Computed values

optB88-vdW run on InGaAlP3 (Imm2), (010) surface plane, film 8.0 angstroms in thickness finished: ionisation energy = 5.45 eV
PBE+D3(BJ) run on ordered Ge0.5Si0.5O2 (P21), (001) surface plane, film 21.1 angstroms in thickness (remark: doubtful: it includes the strain energy of another functional's geometry) finished: γ_surf = 1.59 J/m^2
PBEsol run on MnNiTe2 (R-3m), (11-20) surface, 3.8 Å film (remark: doubtful) finished: density of states N(E) averaged over approximately EF ± 0.2 eV = 0.788 states/eV per atom, DOS spin polarization near EF = 76.41 %, largest local magnetic moment (spin contribution) = 3.823 μ_B
PBE run on Li4Mg2AuGa (R3m), (11-20) surface plane, film 4.6 angstroms in thickness finished: γ_surf = 0.67 J/m^2
PBE run on In3SbPAs (P3m1) (remark: doubtful: the cell and its end members may not have kept one structure) finished: E_mix (ref. In3P2As and In3Sb2As, both P3m1) = 25.59 meV atom⁻¹
PBEsol run on HfZr4Ta2N7 (C2/m) finished: density of states N(E) averaged over approximately EF ± 0.4 eV = 0.344 states/eV per atom
LDA run on WIrO4 (P21/c), (001) surface plane, film 10.4 angstroms in thickness finished: computed E_gap = 0.00 eV
PBE run on epsilon-FeSi-type nickel monosilicide finished: volume = 11.5 Å3/atom [observed: NiSi (Pnma): volume = 12.09 Å³/atom (diffraction)]
HSE06@PBE run on wurtzite silicon carbide, (10-10) surface plane, hydrogen-terminated film, 13.3 Å thick finished: EA = 1.95 eV
PBEsol run on Ru2GaP (P21) (remark: doubtful: it includes the strain energy of another functional's geometry) finished: enthalpy of formation = -0.44 eV/atom
PBE run on wurtzite InAs (P63mc), (10-10) surface, 14.9 Å film finished: EA = 4.36 eV [observed: InAs (cubic, F-43m): electron affinity = 4.9 eV]
MACE-MPA-0 (machine-learned potential) run on GeSe2 (Fdd2) finished: enthalpy of formation = -0.28 eV/atom [observed: GeSe2 (phase not stated): formation enthalpy = -93.2 kJ/mol (single crystal, 298.15 K, mean of two discrepant calorimetric methods, uncertainty 12 kJ/mol, fluorine combustion)]
PBE run on A15 Ta3Sb finished: density of states N(E) averaged over approximately EF ± 0.4 eV = 0.470 states/eV per atom
PBE run on β-YDS (C2/m), (110) surface plane, film 16.3 angstroms in thickness finished: γ_surf = 0.91 J/m^2
SCAN run on Mo6CoIr (Pm-3) finished: net magnetization = 0.34 μB/atom
r2SCAN+D3(BJ) run on HfSnS4 (P3m1), Sc incorporated on the Hf sublattice (Sc_Hf), 1 of 4 replaced finished: a-axis length = 3.652 Å, lattice constant c = 11.62 Å, average distance from the impurity site to the 6 nearest atoms = 2.565 Å, change in average atomic volume = -1.612 %
HSE06@PBE run on ordered GaTe0.5Se0.5 (R3m), 2D sheet, number of layers: 1 finished: computed min. direct gap = 1.899 eV [observed: GaTe0.5Se0.5 (alloy, monoclinic, C2/m): band gap = 1.8 eV (nanostructure, photoluminescence)]
PBE run on MnVO4 (Pmn21), (100) surface plane, film 5.7 angstroms in thickness finished: ionisation energy = 5.82 eV
rev-vdW-DF2 run on trigonal Te (P3121), neutral H interstitial, 27-atom cell, from the pure elements (remark: doubtful: it includes the strain energy of another functional's geometry) finished: energy of formation = 0.95 eV
r2SCAN run on WMo (Imma), (010) surface, 6.7 Å film finished: E_vac − EF = 4.80 eV
PBE run on wurtzite indium(III) nitride (P63mc), (11-20) surface plane, film 3.6 angstroms in thickness finished: γ_surf = 1.05 J/m^2
r2SCAN run on ScSn3 (P63/mmc), (0001) surface plane, film 11.3 angstroms in thickness finished: average distance from each atom to its closest neighbor = 3.118 Å, vertical distance between the film's topmost and bottommost nuclei = 8.629 Å, shortest interatomic distance d_min = 3.095 Å
PBE run on lanthanum zirconate (La2Zr2O7) (Fd-3m) finished: electron band mass = 1.03 mₑ
PBE run on zirconium disilicide (ZrSi2) (C2/c), Mo incorporated on the Zr sublattice (Mo_Zr), 1 of 10 replaced finished: density of states N(E) averaged over approximately EF ± 0.4 eV = 0.332 states/eV per atom